Calculated properties

## CsK5P2 (P3m1), on the lattice of RbK5P2
PET-OMat-S (machine-learned potential) results
c44: 5.24 GPa
Voigt-Reuss-Hill Poisson ratio ν_VRH: 0.333
vL (polycrystal): 3.147 km s⁻¹
polycrystalline transverse sound velocity: 1.575 km s⁻¹
elastic Debye temperature θD: 157.6 K

## Al6N2P3Sb (Pm)
MACE-MPA-0 (machine-learned potential) results
mean atomic volume: 17.7 Å3/atom

## Ru6In5P (Immm), on the lattice of Ru6Al5P
r2SCAN meta-GGA results
avg. NN distance rNN: 2.479 angstrom
average nearest-neighbor distance at the 14-coordinate In site: 2.749 angstrom

## Zr2VMnGe2 (P-4m2)
r2SCAN meta-GGA results
remark: doubtful
DOS within ~0.2 eV of EF: 0.395 states/eV per atom
electron spin polarization in an energy window around EF: -6.82 %
shear modulus (VRH average): 75.38 GPa
Young's modulus E in the Hill approximation: 188.5 GPa
c11: 182.8 GPa
c12: 121.3 GPa

## ZnTiF6 (Fm-3m)
DFT (PBEsol) results
remark: doubtful
directional harmonic mean hole mass ⟨1/mh*⟩⁻¹: 1.196 mₑ

## Ga2ZnMgBa (F222)
MACE-MPA-0 (machine-learned potential) results
mean atomic volume: 24.5 Å3/atom

## Zn8SeTe7 (Pmm2)
HSE06 hybrid DFT results
computed min. direct gap: 1.949 eV

## NiCoCaSi2 (Imma)
SCAN results
DOS within ~0.4 eV of EF: 0.550 states/eV per atom

## PdLaSi2 (Cmcm), +2.25% (001) biaxial strain, out-of-plane dimension fixed
r2SCAN meta-GGA results
remark: doubtful
strain energy Es: 14.61 meV/atom

## Pb5SnSe4Te2 (Pm)
rMS-RPBEl results
DOS within ~0.4 eV of EF: 0.244 states/eV per atom

## CuGaTe2 (Pm), +0.8% biaxial strain in the (001) plane
r2SCAN+D3(BJ) results
mean atomic volume: 26.1 Å3/atom

## NbZr2B6 (R-3m)
DFT (PBEsol) results
mean atomic volume: 9.7 Å3/atom

## Ni3Fe (I4/mmm), at the lattice parameters of FePd3
mBEEF results
net magnetic moment μ: 1.38 μB per atom
experimental value: unstrained Ni3Fe (Cu3Au type, Pm-3m): saturation moment per atom = 1.2 μB (0 K, ordered state)

## K2CsAsO4 (I-42m)
DFT (PBEsol) results
computed band gap: 3.56 eV

## Mg6PdCa (P4/mmm)
PET-OMAD-S (machine-learned potential) results
remark: without LO-TO splitting
maximum zone-center phonon frequency (no LO-TO splitting): 284 cm⁻¹

## IrCr (P4/mmm), at the lattice parameters of VIr
GAM results
bulk elastic modulus: 125 GPa

## chalcopyrite CuAlS2 (I-42d)
DFT (PBEsol) results
shear modulus (VRH average): 35.42 GPa
Young's modulus E in the Hill approximation: 93.99 GPa
c11: 118.8 GPa
c12: 73.84 GPa
c13: 76.77 GPa

## ScNaS2 (R-3m), ε_[11-20] = +3%, uniaxial
QSGW results
computed band gap: 3.83 eV

## MnPtFe6 (P-6m2)
HSEsol results
DOS within ~0.2 eV of EF: 0.370 states/eV per atom
electron spin polarization in an energy window around EF: -46.56 %
maximum local spin moment: 3.892 μB

## In4SiS4 (Cc)
r2SCAN meta-GGA results
computed band gap: 0.72 eV

## C10H8I2N2Pt (C2/c), at a pressure of 2 GPa
rVV10 results
remark: doubtful
electron effective mass: 2.64 mₑ

## PtCd2SSe2 (P-3m1)
HSE06 hybrid DFT results
computed band gap: 0.00 eV

## SrO2 (I4/mmm)
r2SCAN+SOC results
mean atomic volume: 13.9 Å3/atom
experimental value: volume = 13.76 Å³/atom (diffraction)

## TlKO (C2/m), ε_[100] = +1.6%, uniaxial
GLLB-SC results
electron effective mass: 0.50 mₑ

## Pb2CGe (R3m), ε_[0001] = +0.75%, uniaxial
r2SCAN meta-GGA results
mean ε_trans: -0.193 %

## BiCu6SbSe8 (Amm2)
DFT (PBEsol) results
remark: doubtful: the average over energy may be far from the value at the Fermi level itself, and can even change the other way
DOS within ~0.4 eV of EF: 0.543 states/eV per atom

## Ta3Ti4Nb2 (P-3m1), at the lattice parameters of Nb2Ti4Mo3
MS-PBEl results
DOS within ~0.2 eV of EF: 1.582 states/eV per atom

## V5RhIn2 (P-4m2)
DFT (PBEsol) results
DOS within ~0.2 eV of EF: 0.766 states/eV per atom

## PbAs (C2/m), ε_[001] = -3%, uniaxial
r2SCAN+rVV10 results
longest As–neighbour distance in the first coordination sphere: 2.424 angstrom
mean ε_trans: 0.782 %

## AuRh6Cr (P4/mmm)
DFT (PBEsol) results
heat of formation: -0.01 eV/atom

## PtRu5CoTa5 (Imm2)
r2SCAN meta-GGA results
mean atomic volume: 15.2 Å3/atom

## ordered Si0.5Ge0.2Sn0.3 (Imm2)
PET-MAD-S 1.6 (machine-learned potential) results
elastic Debye temperature θD: 333.9 K